DFT results

AgCuCl6 (space group R-3), at 1.5 GPa by CHGNet 0.3.0 (machine-learned potential) -> cell volume per atom 21 Å³ per atom
Ni2SiGe (space group Fm-3m), at 12 GPa by MACE-MPA-0 (machine-learned potential) -> min. optical phonon freq. at Γ (imag. as negative) 134.8 cm^-1
MoRu2Zn (space group Fm-3m) by vdW-DF3-opt1 (remark: without LO-TO splitting) -> highest optical phonon frequency at Γ 232 cm^-1
Ti5Pb (space group Cmmm), +1% biaxial strain in the (001) plane by PBEsol+DMFT -> theoretical E_gap 0.0 eV
Na2NiH4 (space group I4/mmm) by DFT (r2SCAN) (remark: without LO-TO splitting) -> highest optical phonon frequency at Γ 1502 cm^-1
Pb2CdSnTe4 (space group R3m), at 1.5 GPa by MACE-MPA-0 (machine-learned potential) -> cell volume per atom 32 Å³ per atom
IrSeF (space group P3m1) by rev-vdW-DF2 -> elastic tensor component C13 33.16 GPa, elastic tensor component C33 47.15 GPa, elastic tensor component C44 22.34 GPa, ν (Hill average) 0.271
GeH2ClI (space group Pna21) by HSE06+D3 -> cell volume per atom 26 Å³ per atom
Na3VSSe3 (space group R3m) by DFT (r2SCAN) -> theoretical Eg^dir 2.035 eV
Co2PtNi (space group Amm2), -1.5% biaxial strain in the (100) plane by DFT (PBEsol) (remark: doubtful) -> (100) out-of-plane strain 1.073 %
Nb2Se (space group P4/nmm), +2% biaxial strain in the (001) plane by rVV10 -> cell volume per atom 20 Å³ per atom [experiment: unstrained Nb2Se (C2/m): volume = 18.51 Å³/atom (diffraction)]
K2SnAs2 (space group Ibam) by DFT (PBEsol) -> mh* (harmonic average over directions) 1.238 m_0, Hill shear modulus 7.04 GPa, VRH-averaged elastic modulus E 18.95 GPa, ν (Hill average) 0.345, longitudinal sound velocity vl (polycrystalline) 2.937 km s⁻¹
orthorhombic SnSe (space group Pnma), +1.5% uniaxial strain along [001] by rev-vdW-DF2 -> mh* (harmonic average over directions) 0.266 m_0, total energy per atom referenced to zero strain 0.372 meV atom⁻¹, uniaxial normal stress (compression negative) 0.318 GPa [experiment: unstrained SnSe (orthorhombic, Pnma): hole mass = 0.15 m_e (density-of-states)]
Ba3ZnAs2O (space group P4/mmm) by SevenNet-l3i5 (machine-learned potential) -> cell volume per atom 34 Å³ per atom
Ti2Ag (space group I4/mmm), +0.75% uniaxial strain along [100] by SevenNet-l3i5 (machine-learned potential) -> cell volume per atom 17 Å³ per atom
MoP2 (space group Cmc21) by AM05 -> theoretical E_gap 0.0 eV [experiment: band gap = 0 eV (orthorhombic Cmc21, metallic, no gap)]
C10H6O6 (space group C2/c), at 1 GPa by r²SCAN+D3(BJ) -> theoretical E_gap 2.4 eV
Y3HfO (space group Pm-3m) by DFT (PBEsol) -> ν (Hill average) 0.297
Fe3Co2Ni5 (space group P3m1) by MACE-MPA-0 (machine-learned potential) (remark: without LO-TO splitting) -> highest optical phonon frequency at Γ 276 cm^-1
CdAsP (space group R3m) by TM (remark: doubtful: it includes the strain energy of another functional's geometry) -> formation enthalpy 0.2 eV atom⁻¹
ScPt2Ga (space group P4/mmm) by hybrid DFT (HSE06) (remark: doubtful) -> Fermi-surface average of vF 9.884 10⁵ m/s
LN-type ZnSnO3 by GLLB-SC -> me* 0.24 m_0
VTiTaGe3 (space group Imm2) by WC -> density of states within about 0.2 eV of the Fermi energy 0.823 states/eV per atom
K2BaIrO4 (space group I-4m2), +2% biaxial strain in the (001) plane, other dimensions held by optB88-vdW -> maximum spin magnetic moment on a single atom 1.523 μB